Simulation summary

PET-OMAD-S (machine-learned potential) gives orthorhombic yttrium orthoaluminate (YAlO3) [Imma] (remark: without LO-TO splitting) a highest optical phonon frequency at Γ of 749 cm-1. PBEsol predicts that trigonal CGe4Sn3 [P3m1] (-1% uniaxial strain along [0001]) (remark: without LO-TO splitting) has a highest optical phonon frequency at Γ of 567 cm-1. PET-OMat-S (machine-learned potential) predicts that Lu2WMo [P4mm] (remark: without LO-TO splitting) has a highest optical phonon frequency at Γ of 224 cm-1. r²SCAN predicts that Cd2PbZnSTe3 [Amm2] (remark: without LO-TO splitting) has a highest optical phonon frequency at Γ of 195 cm-1. r²SCAN gives monoclinic O4TeZn [P2/c] (at 8 GPa) (remark: without LO-TO splitting) a highest optical phonon frequency at Γ of 828 cm-1. r²SCAN gives rhombohedral CaHMgP [R-3m] (+2% biaxial strain in the (11-20) plane) (remark: without LO-TO splitting) a highest optical phonon frequency at Γ of 1156 cm-1. r²SCAN gives cubic Pb2Pt [Fm-3m] (on the lattice of PtIn2) (remark: without LO-TO splitting) a highest optical phonon frequency at Γ of 146 cm-1. PBEsol gives trigonal Be3Hg2Te6Zn [P3m1] (remark: without LO-TO splitting) a highest optical phonon frequency at Γ of 484 cm-1. r²SCAN predicts that tetragonal CaNi2Y [P4/mmm] (remark: without LO-TO splitting) has a highest optical phonon frequency at Γ of 218 cm-1. GFN1-xTB (tight binding) gives trigonal CGe4Si [P3m1] (+2.25% uniaxial strain along [1-100], other dimensions held) (remark: without LO-TO splitting) a highest optical phonon frequency at Γ of 529 cm-1. PBEsol gives Al2TeS [R3m] (on the lattice of Ga2TeS) (remark: without LO-TO splitting) a highest optical phonon frequency at Γ of 320 cm-1. r²SCAN gives rhombohedral C2Ge2Si3 [R3m] (at 2 GPa) (remark: without LO-TO splitting) a highest optical phonon frequency at Γ of 786 cm-1. PET-OMAD-S (machine-learned potential) predicts that Zn3PdAg [C2/c] (at 2.5 GPa) (remark: without LO-TO splitting) has a highest optical phonon frequency at Γ of 229 cm-1. PBEsol gives Ca6ZrSe8 [Fm-3m] (-2.25% biaxial strain in the (001) plane, other dimensions held) (remark: without LO-TO splitting) a highest optical phonon frequency at Γ of 276 cm-1. PET-MAD-S 1.6 (machine-learned potential) predicts that rhombohedral AlIn3N5Sc [R3m] (remark: without LO-TO splitting) has a highest optical phonon frequency at Γ of 756 cm-1. r²SCAN gives monoclinic KLaO6Sn2 [C2/m] (remark: without LO-TO splitting) a highest optical phonon frequency at Γ of 745 cm-1. PBEsol gives LaHfN2 [R-3m] (remark: without LO-TO splitting) a highest optical phonon frequency at Γ of 565 cm-1. PBEsol predicts that tetragonal CaInSY2 [P4/mmm] (remark: without LO-TO splitting) has a highest optical phonon frequency at Γ of 438 cm-1. HSE06 predicts that PbGaAlS4 [P4/nbm] (remark: without LO-TO splitting) has a highest optical phonon frequency at Γ of 485 cm-1. PET-OMat-S (machine-learned potential) gives rhombohedral GeSb2Se2Te2 [R-3m] (+2% biaxial strain in the (10-10) plane, other dimensions held) (remark: without LO-TO splitting) a highest optical phonon frequency at Γ of 172 cm-1. When Si (P63/mmc) is measured, the highest zone-centre phonon is 516 cm⁻¹ (4-layer polytype, powder, Raman at room temperature). LDA gives hexagonal diamond Si [P63/mmc] (remark: without LO-TO splitting) a highest optical phonon frequency at Γ of 508 cm-1. Experimentally, MgTe (phase not stated) at ambient pressure has a zone-centre TO phonon of 235 cm⁻¹ (300 K, Raman spectroscopy). r²SCAN predicts that rock-salt magnesium telluride (at 0.5 GPa) (remark: without LO-TO splitting) has a highest optical phonon frequency at Γ of 151 cm-1. PET-OMat-S (machine-learned potential) predicts that tetragonal CdPbSb4Sn2 [I-4] (+0.8% biaxial strain in the (001) plane) (remark: without LO-TO splitting) has a highest optical phonon frequency at Γ of 156 cm-1. r²SCAN predicts that tetragonal AlMoTi2 [P4/mmm] (remark: without LO-TO splitting) has a highest optical phonon frequency at Γ of 320 cm-1. GFN1-xTB (tight binding) gives monoclinic ordered W0.5Mo0.5Se2 [Cm] (at 4 GPa) (remark: without LO-TO splitting) a highest optical phonon frequency at Γ of 314 cm-1. PBEsol predicts that TaTiAu8 [Cmmm] (remark: without LO-TO splitting) has a highest optical phonon frequency at Γ of 249 cm-1. r²SCAN predicts that monoclinic AlGaInP3 [Cc] (remark: without LO-TO splitting) has a highest optical phonon frequency at Γ of 436 cm-1. HSE06 predicts that monoclinic InO8SbV2 [P2] (remark: without LO-TO splitting) has a highest optical phonon frequency at Γ of 964 cm-1. HSE12s predicts that orthorhombic Ag2AlSr2 [Immm] (remark: without LO-TO splitting) has a highest optical phonon frequency at Γ of 212 cm-1. PBEsol predicts that tetragonal Ag2BeSe4Sn [I-4] (remark: without LO-TO splitting) has a highest optical phonon frequency at Γ of 472 cm-1. r²SCAN gives CdHgS2 [P3m1] (remark: without LO-TO splitting) a highest optical phonon frequency at Γ of 290 cm-1. HSE06 predicts that cubic Al2InSn [Fm-3m] (remark: without LO-TO splitting) has a highest optical phonon frequency at Γ of 158 cm-1.